We ran DFT (PBEsol) on S (P3221) and found that its V/N is 24.6 Å^3/atom. When S (Fddd) is measured, the volume is 25.76 Å³/atom (298 K, diffraction).